Simulation summary

HfTi2S2Se4 in P3m1, #156 (keeping the HfZr2S2Se4 lattice) was studied in rev-vdW-DF2, where its elastic stiffness constant C33 equals 17.47 GPa and its Poisson's ratio (Hill) equals 0.153.
Within r2SCAN meta-GGA, Zr2Si in I4/mcm (-1.2% uniaxial strain along [110]) is found to have a density of states N(E) averaged over approximately EF ± 0.2 eV of 0.481 states/eV per atom, a strain energy per atom of 1.866 meV/atom and a uniaxial stress (+ tensile, − compressive) of -2.519 GPa.
MgMnCu4Zn2 in P4/mmm (+1.5% biaxial strain in the (100) plane) was studied in r2SCAN meta-GGA, where its mean atomic volume equals 13.4 Å³ per atom.
Within HSE06 hybrid DFT, Co4PdFe in Cm, #8 is found to have a calculated electronic band gap of 0.00 eV.
Within HSE06 hybrid DFT, LiFeI4 in P2/m, #10 (alternating spin-up and spin-down (010) planes) is found to have a largest single-site spin moment (m_max) of 3.891 Bohr magnetons.
Within PET-OMat-S (machine-learned potential), Cr2HgN in Pmmn, #59 is found to have a lowest Γ-point phonon frequency excluding acoustic modes (imaginary reported as negative) of 54.14 cm⁻¹.
Within DFT-LDA, PbTe (lead monotelluride) in Pm-3m, #221 (at p = 1.5 GPa) is found to have a mean atomic volume of 28.0 Å³ per atom. In experiments on PbTe (Fm-3m) at ambient pressure, the volume is 33.73 Å³/atom (diffraction).
Co3Al2Se6 in R3, #146 (magnetic configuration: parallel) was studied in DFT (PBEsol), where its density of states N(E) averaged over approximately EF ± 0.4 eV equals 0.717 states/eV per atom, its spin polarization ratio near the Fermi energy equals -16.61 % and its largest single-site spin moment (m_max) equals 1.259 Bohr magnetons.
ScBiSe3 in P21/m, #11 was studied in HSE06 hybrid DFT, where its effective mass of electrons equals 0.67 m₀.
chalcopyrite CuGaTe2 in I-42d (+3% uniaxial strain along [100], other dimensions held) was studied in TASK, where its harmonic mean of the directional hole effective masses equals 0.217 m₀. In experiments on CuGaTe2 (I-42d), the hole mass is 0.65 m_e (powder, doped, 300 K, density-of-states mass from measured Seebeck and Hall data).
Co2PtNi3 in R-3m, #166 was studied in EAM (force field), where its elastic stiffness constant C44 equals 63.10 GPa, its Poisson's ratio (Hill) equals 0.346, its longitudinal sound velocity vl (polycrystalline) equals 4.942 km/s, its transverse sound velocity vt of the polycrystalline aggregate equals 2.401 km/s and its ΘD (elastic) equals 357.7 K.
rock-salt zinc monosulfide in Fm-3m, #225 was studied in r2SCAN meta-GGA, where its mean atomic volume equals 16.2 Å³ per atom. When ZnS (10-layer polytype, P63mc) is measured, the volume is 19.76 Å³/atom (diffraction).
Within r²SCAN+D3(BJ), SO3 (sulfur(VI) oxide) in P21/c, #14 (ε_biax = +2% in the (001) plane) is found to have an a-axis length of 6.154 angstrom, a lattice parameter b of 4.117 angstrom, a unit-cell edge length c of 8.798 angstrom, a density ρ of 2.555 g/cc, an average nearest-neighbor distance of 1.458 angstrom and a shortest O–X distance (X in the first shell) of 1.401 angstrom. In experiments on SO3 (P21/c), a = 6.2, b = 4.06, c = 9.31 Å (X-ray diffraction, on the paper's own axes). In experiments on unstrained SO3 (asbestos-like form, P21/c), the density is 2.42 g/cm³.
MgCuSe2 in P-6m2, #187 was studied in DFT-LDA, where its mean atomic volume equals 21.0 Å³ per atom.
Na2VS2F in C2/m, #12 was studied in MACE-MPA-0 (machine-learned potential), where its mean atomic volume equals 16.8 Å³ per atom.
Within PET-OMat-S (machine-learned potential), TaTi5Pt2 in P-4m2, #115 is found to have a Voigt–Reuss–Hill shear modulus of 74.25 GPa, a Young's modulus (Voigt–Reuss–Hill average) of 193.9 GPa, an elastic stiffness constant C11 of 290.7 GPa, an elastic stiffness constant C12 of 101.7 GPa, an elastic stiffness constant C13 of 105.4 GPa and an elastic stiffness constant C33 of 290.5 GPa.